Crystal & Space group & System & Functional & Remark & Result & experimental value \\
\hline
cerium cobalt boride CeCo3B2 & P6/mmm & +3% biaxial strain parallel to (0001), zero out-of-plane strain & PET-OMat-S (machine-learned potential) & - & energy relative to the unstrained structure 25.41 meV per atom; ⟨σ$_{∥}$⟩ (tension positive) 11.50 GPa & - \\
hexagonal La$_{2}$O$_{3}$ & P$\bar{3}$m1, no. 164 & +2% biaxial strain parallel to (11$\bar{2}$0), zero out-of-plane strain & DFT (PBEsol) & - & lowest optical-branch frequency at the BZ center (negative for an imaginary mode) 97.05 1/cm; average high-frequency dielectric constant 4.821; n$_{avg}$ (long-wavelength limit, mean over directions) 2.196 & unstrained La2O3 (P-3m1): electronic permittivity = 4 (refractive index squared), refractive index = 2.03 (at 589 nm) \\
rhombohedral PdZrF$_{6}$ & R$\bar{3}$, no. 148 & - & DFT (PBEsol) & doubtful: it relaxed to a cell whose proportions differ from the given one's by over 8% & average DOS within approximately ±0.2 eV of the Fermi level 0.927 states/eV per atom & - \\
monoclinic La$_{2}$Ti$_{2}$O$_{7}$ & P2$_{1}$, no. 4 & - & r2SCAN+D3(BJ) & - & V/N 12.6 Å3/atom & volume = 12.65 Å³/atom (diffraction) \\
monoclinic BeCdHgSe$_{3}$ & Cm, no. 8 & - & DFT (PBEsol) & - & V/N 24.0 Å3/atom & - \\
Ti3Ru3Si2Ge & P-6 & - & rSCAN & - & theoretical VBM–CBM gap 0.00 eV & - \\
orthorhombic C$_{3}$H$_{5}$Br$_{5}$NNb & Pna2$_{1}$, no. 33 & in the C$_{3}$H$_{5}$Cl$_{5}$NNb lattice & r2SCAN+D3(BJ) & without LO-TO splitting & top zone-centre optical mode 3159 1/cm & - \\
rhombohedral Y$_{2}$Hf$_{2}$Ni$_{3}$ & R$\bar{3}$m, no. 166 & in the Y$_{2}$Hf$_{2}$Ir$_{3}$ lattice & r2SCAN meta-GGA & - & average DOS within approximately ±0.2 eV of the Fermi level 0.621 states/eV per atom & - \\
trigonal In$_{6}$AsN$_{5}$ & P31m, no. 157 & - & DFT (PBEsol) & - & elastic stiffness constant C$_{44}$ 39.09 GPa; polycrystalline Poisson's ratio ν (Hill average) 0.326; Vickers hardness H$_{V}$ from an empirical formula 6.836 GPa; speed of sound (longitudinal, polycrystalline) 5.097 km/s; transverse wave speed c$_{T}$ in a polycrystalline solid 2.590 km/s; Debye characteristic temperature from elastic data 335.5 K & - \\
CuHfO3 & R-3 & - & r2SCAN meta-GGA & - & V/N 11.3 Å3/atom & - \\
tetragonal Co$_{5}$Ir & P4/mmm, no. 123 & (001)-plane biaxial strain: -1.5% & PBEsol+DMFT & - & theoretical VBM–CBM gap 0.00 eV & - \\
rhombohedral ZnSiCl$_{6}$ & R$\bar{3}$, no. 148 & - & GW (G₀W₀@r2SCAN) & - & theoretical lowest direct band-gap energy E$_{dir}$ 4.668 eV & - \\
C4H5N3O2 & P1 & at 4 GPa & HSE06+D3 & - & theoretical lowest direct band-gap energy E$_{dir}$ 2.991 eV; hole eff. mass (directional harmonic avg.) 1.305 m0 & - \\
orthorhombic Sr$_{2}$Fe$_{4}$GeP$_{3}$ & Amm2, no. 38 & - & r2SCAN meta-GGA & - & formation energy per atom -0.56 eV/atom & - \\
GeSiO4 & I41md & -1.5% biaxial strain in the (001) plane & PET-OMAD-S (machine-learned potential) & - & energy relative to the unstrained structure 5.369 meV per atom; ⟨σ$_{∥}$⟩ (tension positive) -6.878 GPa & - \\
orthorhombic Ti$_{4}$CdAg & Pmmn, no. 59 & - & DFT (PBEsol) & - & lowest optical-branch frequency at the BZ center (negative for an imaginary mode) 70.17 1/cm & - \\
tetragonal LaNiO$_{2}$ & P4/mmm, no. 123 & - & r2SCAN meta-GGA & doubtful & net magnetic moment μ 0.24 μB per atom & - \\
rhombohedral Na$_{5}$AgAs$_{2}$ & R$\bar{3}$m, no. 166 & - & DFT (PBEsol) & - & hole eff. mass (directional harmonic avg.) 0.449 m0; polycrystalline shear modulus in the Voigt-Reuss-Hill approximation 10.86 GPa; E$_{VRH}$ 28.79 GPa; elastic stiffness constant C$_{11}$ 48.31 GPa; elastic stiffness constant C$_{12}$ 25.16 GPa & - \\
LaYCN2O2 & P3m1 & - & HSE06 hybrid DFT & - & V/N 15.2 Å3/atom & - \\
tetragonal Cr$_{5}$Ir & P4/mmm, no. 123 & (100)-plane biaxial strain: -2% & DFT (PBEsol) & - & average DOS within approximately ±0.2 eV of the Fermi level 1.034 states/eV per atom; largest on-site spin moment 0.008 Bohr magnetons; energy relative to the unstrained structure 16.92 meV per atom; ⟨σ$_{∥}$⟩ (tension positive) -11.26 GPa & - \\
triclinic C$_{13}$H$_{12}$N$_{2}$O$_{2}$ & P$\bar{1}$, no. 2 & (001)-plane biaxial strain: +0.8% & HSE06+D3 & - & strain component in the direction normal to (001) -1.230 % & - \\
monoclinic InSH & Pm, no. 6 & uniaxially strained by +2% along [001] & PET-MAD-S 1.6+D3(BJ) (machine-learned potential) & - & V/N 21.9 Å3/atom & - \\
trigonal Au$_{2}$AgCu$_{2}$In & P3m1, no. 156 & - & DFT (PBEsol) & - & formation energy per atom -0.02 eV/atom & - \\
CaMg5ZnCu & C2/c & - & HSE06 hybrid DFT & doubtful: it includes the strain energy of another functional's geometry & relative energy E$_{rel}$ (reference: Imm2 ordering) 1.702 meV per atom & - \\